GGA-PBEsol predicts that S substituting for As (8-fold site) in CsMg4As3 [P4/mmm] (1 in 12) (remark: doubtful) has a net magnetic moment of the simulation cell (spin only) of 0.097 μB and a maximum local spin moment of 0.002 μB.
GGA-PBEsol gives the (101) surface plane of cadmium sulphide (CdS) [P42/mnm] (10.7-Å-thick slab) a calculated bandgap of 1.65 eV. Measurements on bulk CdS (wurtzite, P63mc) find a band gap of 2.42 eV (at Γ).
HSE gives CaIrGaSn [Cmc21] a calculated bandgap of 0.00 eV.
r²SCAN+D3(BJ)-ATM gives Cd_{Ca} in SrCa3Rh [R-3m] (1 in every 21 substituted) a density of states within about 0.4 eV of the Fermi energy of 0.722 states/eV per atom.
HSE predicts that a neutral Bi vacancy (site 1 of 2) in TiBi2FeO6 [R3] (30-atom cell) has a net magnetic moment of the simulation cell (spin only) of 15 μB and a maximum local spin moment of 4.152 μB.
HISS predicts that the (100) surface of Pb3SSeTe [C2/m] (6.5 Å film) has a calculated bandgap of 0.38 eV.
HISS gives Cu3Au-type VIr3 a density of states within about 0.4 eV of the Fermi energy of 0.327 states/eV per atom.
GGA-PBEsol predicts that a neutral Ga vacancy (site 2 of 2) in Ba2InGa3 [Fmmm] (24-atom cell, from the pure elements) has a defect formation energy of 1.52 eV.
HISS predicts that the (110) surface of Au2GaSb [I-42d] (6.4 Å film) (remark: doubtful: the cell's symmetry or starting geometry may have kept it from a lower structure) has a vacuum work function of 4.81 eV.
HISS predicts that neutral Va_{O} (next to 3 Pd) in a sheet of Pd2GeO6 (calculated in a cell of 27 atoms) (remark: doubtful) has an IP of 8.97 eV.
B1WC gives cadmium metastannate (CdSnO3) [R3c] a calculated bandgap of 2.32 eV. In experiments on CdSnO3 (Pnma), the band gap is 3.0 eV (powder).
PET-OMAD-S (machine-learned potential) gives LaIn2S4 [Cmmm] a θ_D from elastic constants of 237.1 K.
GGA-PBEsol predicts that CaLaCo4As4(101) surface [P4/mmm] (3.7-Å-thick slab) has a net magnetization of 0.25 μB per atom.
GGA-PBEsol gives In2Al2GaP3S3 [Pmm2] (remark: doubtful) an ε(0) of 13.8.
r²SCAN gives MnAu6Ag2(100) surface [C2/m] (8.6-Å-thick slab) a surface energy γ of 1.09 J m-2.
GGA-PBEsol gives neutral Va_{Ni} (site 1 of 3) in CrRh2Ni5 [Pbam] (calculated in a cell of 32 atoms) (remark: doubtful: the cells may be in different spin or electronic states, so their differences needn't come from the stated change) a net magnetic moment of the simulation cell (spin only) of 2.579 μB.
GGA-PBEsol predicts that Cs4IrO4(010) surface [C2/m] (6.7-Å-thick slab) has a net magnetization of 0.33 μB per atom.
GGA-PBEsol gives N_{O} (next to 2 V) in K2CoV2O7 [P-421m] (1 in every 14 substituted) a calculated max. energy gap near E_F of 0.508 eV and a calculated energy separation between the highest filled and lowest empty states of 0.000 eV.
r²SCAN+D3(BJ)-ATM predicts that Sr2AgAl [P21/m] has a calculated bandgap of 0.00 eV.
HSE gives a neutral Cu vacancy in Cu2SiSe4 [I-42m] (35-atom cell) a density of states within about 0.4 eV of the Fermi energy of 0.624 states/eV per atom.
r²SCAN+SOC gives Ta substituting for Cd in Cd2GeAs4 [Pnma] (1 in 8) (remark: doubtful: it includes the strain energy of another functional's geometry) a substitutional energy of 1.70 eV.
GGA-PBEsol gives CrRu2Zn [P4/mmm] a density of states within about 0.4 eV of the Fermi energy of 0.882 states/eV per atom, a VRH shear modulus G of 85.87 GPa, a Young's modulus (Voigt–Reuss–Hill average) of 230.8 GPa, a stiffness matrix element C11 of 313.0 GPa, a stiffness matrix element C12 of 219.6 GPa and a stiffness matrix element C13 of 217.6 GPa.
r²SCAN predicts that MnPtCuAl(110) surface [F-43m] (6.4-Å-thick slab) has a net magnetization of 1.09 μB per atom.
MACE-MPA-0 (machine-learned potential) predicts that ZrFe4SiGe [Cmmm] has a cell volume per atom of 13.2 Å3/atom.